{"formula": "TlBaCaY(C₂O₄)₄·8H₂O", "sg": "I4̄", "xc": "r2SCAN+rVV10", "volume [Å³ per atom]": 11.2}
{"formula": "V₃P₂O₈", "sg": "Cmce", "xc": "DFT-HSE06", "volume [Å³ per atom]": 10.3}
{"formula": "PtSrO₃", "sg": "P6₃cm", "xc": "DFT-r2SCAN", "volume [Å³ per atom]": 14.0}
{"formula": "CdBiO₂Cl", "sg": "P4mm", "xc": "r2SCAN+rVV10", "volume [Å³ per atom]": 20.0, "experimental value": "CdBiO2Cl (P21/m): volume = 18.65 Å³/atom (293 K, diffraction)"}
{"formula": "HfYSb", "sg": "P4/nmm", "xc": "DFT-r2SCAN", "volume [Å³ per atom]": 25.0}
{"formula": "Nb₄Pt₂N₃", "sg": "R3̄m", "xc": "DFT-r2SCAN", "volume [Å³ per atom]": 12.6}
{"formula": "SnGeTeSe", "sg": "P6₃mc", "xc": "DFT-r2SCAN", "volume [Å³ per atom]": 29.9}
{"formula": "OsW₂N", "sg": "P6₃/mmc", "xc": "DFT-r2SCAN", "volume [Å³ per atom]": 12.5}
{"formula": "K3Cu2Au11", "sg": "C2/m", "xc": "DFT-r2SCAN", "volume [Å³ per atom]": 20.6}
{"formula": "Li2Y2Ge3", "sg": "Cmcm", "xc": "DFT-r2SCAN", "volume [Å³ per atom]": 19.1}
{"formula": "Sr₃P₂H₄", "sg": "Pna2₁", "xc": "r2SCAN+rVV10", "volume [Å³ per atom]": 19.4}
{"formula": "GaCsTe₂", "sg": "C2/c", "xc": "r2SCAN+rVV10", "volume [Å³ per atom]": 38.9, "experimental value": "volume = 38.40 Å³/atom (diffraction)"}
{"formula": "Ir₅CoMg₂B₂", "sg": "P4/mbm", "xc": "DFT-r2SCAN", "volume [Å³ per atom]": 12.8}
{"formula": "RhAgS₂", "sg": "P3m1", "xc": "r2SCAN+rVV10", "volume [Å³ per atom]": 17.9}
{"formula": "Al₈Ag₅₅Ta", "sg": "P4/mmm", "xc": "DFT-r2SCAN", "volume [Å³ per atom]": 17.0}
{"formula": "Ag2GeS3", "sg": "Cmc21", "xc": "DFT-r2SCAN", "volume [Å³ per atom]": 22.4, "experimental value": "volume = 22.06 Å³/atom (diffraction)"}
{"formula": "MgCdZn2S4", "sg": "I-4", "xc": "r2SCAN+rVV10", "volume [Å³ per atom]": 21.4}
{"formula": "LiCu4Mg5(SO4)5F5", "sg": "P-1", "xc": "DFT-r2SCAN", "volume [Å³ per atom]": 11.6}
{"formula": "Sr4Pb4FeAl3V4O24", "sg": "P-43m", "xc": "DFT-HSE06", "volume [Å³ per atom]": 11.2}
{"formula": "HgBaTe₂", "sg": "Pca2₁", "xc": "r2SCAN+rVV10", "volume [Å³ per atom]": 37.5}
{"formula": "Mo₃K₇O₁₃", "sg": "P1̄", "xc": "r2SCAN+U", "volume [Å³ per atom]": 18.9}
{"formula": "Mg₅Si₃As₆Te₂", "sg": "I4̄3m", "xc": "DFT-HSE06", "volume [Å³ per atom]": 25.5}
{"formula": "Pt₄YB", "sg": "P6/mmm", "xc": "DFT-r2SCAN", "volume [Å³ per atom]": 16.1}
{"formula": "Be₂Ge₃As₂Te", "sg": "P4̄m2", "xc": "r2SCAN+rVV10", "volume [Å³ per atom]": 21.0}
{"formula": "Mg₂BaO₃", "sg": "Immm", "xc": "DFT-r2SCAN", "volume [Å³ per atom]": 13.2}
{"formula": "N₂H₈CdW₆S₁₄Cl₁₂", "sg": "R3̄", "xc": "HSE06+D3", "volume [Å³ per atom]": 20.2}
{"formula": "Ta₆₈CsS₈", "sg": "P4/mmm", "xc": "DFT-r2SCAN", "volume [Å³ per atom]": 19.4}
{"formula": "Ba2La8Al2Sb2O3", "sg": "I4/mmm", "xc": "r2SCAN+rVV10", "volume [Å³ per atom]": 28.1}
{"formula": "Y3AgCu2Se6", "sg": "P31m", "xc": "DFT-r2SCAN", "volume [Å³ per atom]": 24.1}
{"formula": "Ga₄GeSb₂Te", "sg": "I4̄2m", "xc": "HSE06+D3", "volume [Å³ per atom]": 26.6}
{"formula": "Ta₃Sc₆C₈Br", "sg": "P3̄1m", "xc": "DFT-r2SCAN", "volume [Å³ per atom]": 12.7}
{"formula": "Si3O3(PO4)2", "sg": "P-3c1", "xc": "r2SCAN+rVV10", "volume [Å³ per atom]": 12.7}